{"formula": "ScNbGaC", "sg": "P6̄m2", "xc": "r2SCAN meta-GGA", "volume per atom [Å3/atom]": 15}
{"formula": "Cs₂NaBiBr₆", "sg": "P3̄m1", "xc": "r2SCAN+rVV10", "volume per atom [Å3/atom]": 36}
{"formula": "AgAl₅S₈", "sg": "F4̄3m", "xc": "r2SCAN meta-GGA", "volume per atom [Å3/atom]": 19}
{"formula": "smithsonite (ZnCO3)", "sg": "R-3c", "xc": "r2SCAN meta-GGA", "volume per atom [Å3/atom]": 9, "measured": "volume 9.39 Å³/atom (diffraction)"}
{"formula": "RbSn₂F₅", "sg": "Cm", "xc": "r2SCAN+rVV10", "volume per atom [Å3/atom]": 18}
{"formula": "BiTiBO₅", "sg": "P2₁/c", "xc": "r2SCAN meta-GGA", "volume per atom [Å3/atom]": 11}
{"formula": "TlNbS3", "sg": "Pnma", "xc": "r2SCAN+rVV10", "volume per atom [Å3/atom]": 23}
{"formula": "ScTeBr", "sg": "Pmmn", "xc": "r2SCAN+D4", "volume per atom [Å3/atom]": 31}
{"formula": "YBr₃", "sg": "R3̄", "xc": "HSE06+D3", "volume per atom [Å3/atom]": 33}
{"formula": "Ba₂(BH₄)As", "sg": "R3m", "xc": "r2SCAN+D3", "volume per atom [Å3/atom]": 19}
{"formula": "LiAu₂", "sg": "I4/mmm", "xc": "r2SCAN meta-GGA", "volume per atom [Å3/atom]": 16}
{"formula": "La₂Pt₂Al", "sg": "Immm", "xc": "r2SCAN meta-GGA", "volume per atom [Å3/atom]": 23}